Simulation summary

Q: What does r2SCAN meta-GGA give for the gallium aluminum nitride GaAl3N4 in P3m1 (uniaxially strained by +2.4% along [0001], zero transverse strain)?
A: The calculated smallest direct gap is 3.609 eV.
As measured, Al0.75Ga0.25N (alloy, wurtzite, P63mc) has a band gap of 5.25 eV (film, 300 K, deep-UV photoluminescence).

Task: estimate the r2SCAN meta-GGA result for Sn4AsIBr4 in Cm.
Answer: hole mass (harmonic mean over directions) 0.191 m_e, highest zone-centre vibration of the computed cell 161.8 cm⁻¹ and energy of mixing from Sn4AsI5 and Sn4AsBr5 in the C2/m structure -0.078 meV/atom

Task: estimate the MACE-MPA-0 (machine-learned potential) result for intermetallic Sr5Ga in P4/mmm.
Answer: bulk modulus 19 GPa

Task: estimate the r2SCAN meta-GGA result for AuAg2Zn in P4/mmm.
Answer: volume 17 Å³/atom

Q: What does r2SCAN meta-GGA give for Cd2YSbO6 in R3 (remark: without LO-TO splitting)?
A: The highest zone-center phonon is 711 cm-1.

Q: What does optB88-vdW give for intermetallic Cu3In in I4/mmm?
A: The formation energy is 0.0 eV/atom.

Q: What does EAM (force field) give for intermetallic NiAu4Cu in P4/mmm?
A: The shear modulus (Hill average) is 36.07 GPa, the Young's modulus (Hill average) is 100.2 GPa, the elastic constant C11 is 208.2 GPa, the elastic constant C12 is 112.7 GPa, the elastic constant C13 is 139.3 GPa and the elastic constant C33 is 158.1 GPa.

Task: estimate the WC result for TiHf2B6 in P6/mmm (on the lattice of ScHf2B6).
Answer: density of states within about 0.2 eV of the Fermi level 0.121 states/eV per atom

Q: What does Stillinger-Weber (force field) give for Zn4HgCdS2Te4 in C222?
A: The transverse speed of sound in a polycrystal is 1.975 km/s and the elastic Debye temperature is 220.3 K.

Task: estimate the AM05 result for NaLi2BiBr6 in R3.
Answer: volume 29 Å³/atom

Task: estimate the HISS result for intermetallic BaScSn in P4/nmm.
Answer: calculated band gap 0.0 eV

Task: estimate the HSE12s+SOC result for intermetallic ZrZnGa2 in P4/mmm (under 1.5 GPa) (remark: without LO-TO splitting).
Answer: highest zone-center phonon 247 cm-1

Q: What does revTPSS give for the strontium hafnium antimonide SrHfSb in I4/mmm (remark: doubtful: it includes the strain energy of another functional's geometry)?
A: The formation energy is -0.6 eV/atom.

Q: What does HSE06 hybrid DFT give for AuAg3CsRbP2 in Cm?
A: The volume is 34 Å³/atom.

Task: estimate the r2SCAN meta-GGA result for Si5CGe4 in I-4m2.
Answer: lattice constant a 3.747 Å, lattice constant c 26.69 Å, density 3.927 g/cm³, mean distance to the nearest neighbour 2.280 Å, shortest distance from Si to its first shell of neighbours 2.111 Å and longest distance from Si to its first shell of neighbours 2.356 Å

Task: estimate the rVV10 result for SiS in Cmc21 (+1% biaxial strain in the (010) plane).
Answer: density of states within about 0.2 eV of the Fermi level 0.026 states/eV per atom, energy relative to the unstrained cell 1.678 meV/atom and mean in-plane stress, positive in tension 1.150 GPa

Task: estimate the PET-OMAD-S (machine-learned potential) result for the titanium vanadium germanide TiVGe4 in F222.
Answer: volume 15 Å³/atom

Task: estimate the r2SCAN meta-GGA result for Nb9FeRu2 in C2/m.
Answer: volume 16 Å³/atom

Q: What does DFT (PBEsol) give for L12 zirconium trialuminide (under 6 GPa)?
A: The lowest optical phonon at the zone centre (negative if imaginary) is 232.6 cm⁻¹.

Task: estimate the optPBE-vdW result for HfZrSe2Te2 in Cm (+3% biaxial strain in the (100) plane, other dimensions held).
Answer: calculated band gap 0.2 eV

Q: What does WC give for CoSnSb in F-43m?
A: The density of states within about 0.2 eV of the Fermi level is 0.553 states/eV per atom and the mean Fermi velocity is 4.469 10⁵ m/s.

Task: estimate the HSE06 hybrid DFT result for Ga2AlP2Sb in I-4m2 (at 3 GPa).
Answer: calculated band gap 1.4 eV

Task: estimate the DFT-LDA result for the sodium scandium oxide Na3ScO3 in Pm-3m.
Answer: calculated smallest direct gap 2.236 eV

Q: What does HISS+SOC give for PbGe3O8 in R-3 (remark: doubtful: the cell and its end members may not have kept one structure)?
A: The energy of mixing from PbO2 and GeO2 in the Pa-3 structure is -15.16 meV/atom.